{"formula": "Ba4AsSbBr2", "sg": "No. 10", "xc": "PET-MAD-S 1.6 (machine-learned potential)", "bulk modulus B [GPa]": 24}
{"formula": "In3AlP3As", "sg": "No. 25", "xc": "PBEsol+D3", "formation energy [eV atom⁻¹]": -0.28}
{"formula": "InGaAlBAs3N", "sg": "No. 1", "xc": "optB88-vdW", "remark": "doubtful: it includes the strain energy of another functional's geometry", "mixing energy relative to InGaAlBAs4 and InGaAlBN4 in the I-4 structure [meV/atom]": 109.7}
{"formula": "MoCuAl2", "sg": "P4/mmm", "xc": "PBEsol+DMFT", "max. long-lived d moment (PM state) [μB]": 0.351, "largest equal-time local magnetic moment of any d shell [μB]": 1.717, "quasiparticle mass enhancement 1/Z": 1.313}
{"formula": "Ti4InSiN2", "sg": "No. 187", "xc": "DFT-LDA", "formation energy [eV atom⁻¹]": -1.43}
{"formula": "ZnPd2Cu", "sg": "No. 225", "xc": "r2SCAN+rVV10", "volume per atom [Å³/atom]": 13.3}
{"formula": "Al2S2Se", "sg": "No. 9", "xc": "r2SCAN+SOC", "volume per atom [Å³/atom]": 23.3}
{"formula": "Ta2TiSi3C6", "sg": "No. 156", "xc": "HSE12s", "near-Fermi-level density of states (DOS, window half-width ≈ 0.4 eV) [states/eV per atom]": 0.256}
{"formula": "TiV2RuN2", "sg": "No. 44", "xc": "GGA-PBEsol", "wavenumber of the lowest-lying optical phonon at the Brillouin zone centre (negative if imaginary) [cm-1]": 134.0}
{"formula": "WZ GaAs", "case": "+4.5% [0001]/[11-20] shear strain", "xc": "DFT-LDA", "calculated energy gap [eV]": 0.39, "experiment": "unstrained GaAs (phase not stated): band gap 1.43 eV (near room temperature)"}
{"formula": "NaBrF2", "sg": "P63/mmc", "case": "on the lattice of NaClF2", "xc": "GGA-PBEsol", "static k value": 5.8}
{"formula": "orthorhombic SrCuO2", "case": "(010) in-plane biaxial strain of -3%, no out-of-plane cell relaxation", "xc": "optPBE-vdW", "remark": "doubtful: a missing or small moment may come from starting with too little spin, or none", "near-Fermi-level density of states (DOS, window half-width ≈ 0.2 eV) [states/eV per atom]": 0.181}
{"formula": "ScAuO2", "sg": "No. 166", "xc": "rev-vdW-DF2", "conduction-band effective mass [m0]": 0.63}
{"formula": "SiGe", "sg": "No. 166", "case": "(11-20) biaxial strain, ε = +1%", "xc": "r²SCAN", "remark": "without LO-TO splitting", "highest-frequency Γ mode without LO–TO splitting [cm-1]": 485, "experiment": "Si0.5Ge0.5 (diamond-type random alloy, Fd-3m): highest zone-centre phonon 490 cm⁻¹ (film, 300 K, Raman scattering)"}
{"formula": "SnReS4", "sg": "No. 8", "xc": "HSE", "near-Fermi-level density of states (DOS, window half-width ≈ 0.2 eV) [states/eV per atom]": 0.112}
{"formula": "InGa3AlN5", "sg": "R3m", "xc": "rev-vdW-DF2", "conduction-band effective mass [m0]": 0.15}
{"formula": "4H-Ge", "sg": "No. 194", "case": "(11-20) biaxial strain, ε = +2.4%", "xc": "r²SCAN", "wavenumber of the lowest-lying optical phonon at the Brillouin zone centre (negative if imaginary) [cm-1]": 52.31}
{"formula": "AlCoF6", "sg": "R-3", "xc": "GGA-PBEsol", "near-Fermi-level density of states (DOS, window half-width ≈ 0.2 eV) [states/eV per atom]": 0.775, "spin polarisation in the vicinity of the Fermi level [%]": -100, "Voigt–Reuss–Hill shear modulus [GPa]": 45.48, "VRH-averaged elastic modulus E [GPa]": 93.51, "C11 [GPa]": 81.74, "C12 [GPa]": -26.83}
{"formula": "NiPt5Fe2", "sg": "No. 139", "xc": "LDA+SOC", "magnetic moment per atom [μB per atom]": 1.06}
{"formula": "BaCu2B2", "sg": "No. 139", "xc": "OFR2", "remark": "doubtful: it includes the strain energy of another functional's geometry", "formation energy [eV atom⁻¹]": 0.16}
{"formula": "B19 WIr", "case": "(100) biaxial strain, ε = -0.75%", "xc": "MS1", "near-Fermi-level density of states (DOS, window half-width ≈ 0.2 eV) [states/eV per atom]": 0.572, "average band velocity magnitude at EF [10⁵ m/s]": 6.121, "strain energy [meV/atom]": 4.022, "mean in-plane stress σ∥ (positive = tensile) [GPa]": -5.946}
{"formula": "SnZnTe2", "sg": "No. 160", "xc": "HSE", "remark": "doubtful: it includes the strain energy of another functional's geometry", "formation energy [eV atom⁻¹]": -0.32}
{"formula": "PbMg4Te3Se2", "sg": "No. 12", "xc": "GGA-PBEsol", "remark": "doubtful", "directionally averaged hole effective mass (harmonic mean) [m0]": 0.402}
{"formula": "Zr2W3N5", "sg": "P-6m2", "xc": "PET-MAD-S 1.6 (machine-learned potential)", "C44 [GPa]": 134.9, "Poisson's ratio (Hill)": 0.255, "longitudinal wave velocity of the polycrystalline aggregate [km s⁻¹]": 6.124, "transverse sound velocity vt of the polycrystalline aggregate [km s⁻¹]": 3.514, "θD from the mean sound velocity [K]": 523.4}